tetragonal Sr3HfTi2O9 (space group No. 123) (-0.5% biaxial strain parallel to (100)) was studied in r2SCAN meta-GGA, where its mean atomic volume equals 12.6 Å^3/atom. tetragonal Cu2HgSiS4 (space group No. 82) was studied in DFT (PBE), where its mean atomic volume equals 19.9 Å^3/atom. orthorhombic SiGe (space group No. 51) (-2% biaxial strain parallel to (100)) was studied in GFN1-xTB (tight binding), where its lowest zone-center optical phonon frequency (negative if imaginary) equals 77.26 cm^-1. Within PBE+U, cubic Tl2Mn2O7 (space group No. 227) is found to have a maximum local spin moment of 3.220 Bohr magnetons. Measurements on it find an ordered moment of 2.91 μB (for Mn, neutron diffraction).